Computed values

(11-20) YTlGeBr6 surface [P312], t_film = 3.6 Å by DFT (PBEsol) (remark: doubtful: the cell's symmetry or starting geometry may have kept it from a lower structure) -> electron affinity 3.6 eV
PtAu8Ag6 [R-3], neutral gold vacancy (next to 6 Ag and 7 Au), 30-atom simulation cell by hybrid DFT (HSE06) -> density of states within about 0.4 eV of the Fermi level 0.226 states/eV per atom
beta-TeO3, platinum dopant on a tellurium site, 1 of 8 replaced by DFT (PBEsol) -> calculated widest gap near the Fermi level 0.504 eV, calculated gap between filled and empty levels 0.000 eV; vs lab value: undoped TeO3 (VF3-type rhombohedral (phase I, beta-TeO3), R-3c): band gap = 3.25 eV (powder)
InAlN2 [Pmn21], neutral nitrogen vacancy (site 2 of 4), 32-atom simulation cell, with respect to the elemental phases by SOGGA11 (remark: doubtful: it includes the strain energy of another functional's geometry) -> formation energy 1.5 eV
Zr5Ir3 [P63/mcm], titanium dopant on a zirconium site (8-fold site), 1 of 20 replaced by DFT (r2SCAN) -> density of states within about 0.4 eV of the Fermi level 0.829 states/eV per atom
Hf5C4N [Immm] by hybrid DFT (HSE06) -> density of states within about 0.2 eV of the Fermi level 0.112 states/eV per atom
(100) ScAu8Ag2 surface [C2/m], t_film = 14.3 Å by DFT (r2SCAN) -> surface energy 1.1 J/m²
Mn5BeTe6 [Cm] by hybrid DFT (HSE06) (remark: not the ground state) -> shear modulus (Hill average) 15.39 GPa, Young's modulus (Hill average) 41.23 GPa, largest spin moment on one atom 4.699 μB, energy of mixing from BeTe and MnTe in the F-43m structure 20.06 meV/atom, Poisson's ratio (Hill average) 0.340, longitudinal speed of sound in a polycrystal 3.676 km/s
(100) Rh2Si surface [Pnma], t_film = 10.7 Å by SCAN+rVV10 -> density of states within about 0.2 eV of the Fermi level 0.727 states/eV per atom
Zr2N2O [C2/m], (001) surface, 12.2 Å film by hybrid DFT (HSE06) -> mean distance to the nearest neighbour 2.042 Å, distance between the film's outermost nuclei 10.80 Å, shortest distance between two atoms 1.901 Å
L12 Ni3Ge [Pm-3m], Mo substituting for Ge, 11.1% Mo by mBEEF -> density of states within about 0.4 eV of the Fermi level 0.630 states/eV per atom
(110) tetragonal AgInSe2 surface, t_film = 8.6 Å by DFT (PBEsol) -> calculated band gap 1.1 eV; vs lab value: bulk AgInSe2 (chalcopyrite, I-42d): band gap = 1.24 eV
Ti3NSe [Cmcm], (110) surface, 12.2 Å film by DFT-LDA (remark: doubtful: it includes the strain energy of another functional's geometry) -> surface energy 2.0 J/m²
Hf2ZrTiSe8 [P3m1], neutral selenium vacancy (site 1 of 8), 36-atom simulation cell, with respect to the elemental phases by r²SCAN+D3(BJ) -> formation energy 4.1 eV
GaSiTe4 [I-4], sulfur dopant on a tellurium site, 1 of 20 replaced by DFT (PBEsol) -> substitution energy -0.7 eV
(100) Nb8Ir surface [I4/mmm], t_film = 19.4 Å by hybrid DFT (HSE06) -> work function 3.6 eV